Computed values

Within r²SCAN, Ba4PbSn5O15 (space group P4/mmm) is found to have a density of 7.526 g/cc, a mean NN distance of 2.229 Å, a lattice parameter a of 4.125 Å, a c-axis lattice parameter of 20.62 Å and an average distance from the Pb site to its 12 nearest neighbors of 2.899 Å.
Na2SeO4 (space group Fddd, orthorhombic) (uniaxial strain ε = +2.4% along [001]) was studied in PET-OMat-S (machine-learned potential), where its mean atomic volume equals 14.8 Å³/atom. Experiment gives unstrained Na2SeO4 (Fddd) a volume of 13.94 Å³/atom (diffraction).
Within GGA-PBE, In2AlGaO6 (space group R3) (-2% biaxial strain in the (0001) plane) is found to have a theoretical electronic band gap of 2.14 eV.
Within r2SCAN+SOC, TiZr5N6 (space group P-3m1, trigonal) is found to have a density of electronic states g(E) within roughly 0.4 eV on either side of the Fermi level of 0.332 states/eV per atom.
Within GGA-PBEsol, Os (space group P6_3/mmc, hexagonal) is found to have a lowest zone-center optical phonon frequency (negative if imaginary) of 168.6 cm-1.
GaAlNAs (space group P2221) was studied in GGA-PBE, where its mean atomic volume equals 16.6 Å³/atom.
Within GGA-PBE, WP2 (space group Cmc21) (-1% biaxial strain in the (100) plane) is found to have a largest P–ligand distance in the first coordination shell of 2.155 Å and an ε_⊥ (normal to the (100) plane) of 0.653 %.
Within r²SCAN, Mo5B2Si (space group I4/mcm, tetragonal) (remark: doubtful: it includes the strain energy of another functional's geometry) is found to have a formation energy per atom of -0.42 eV per atom.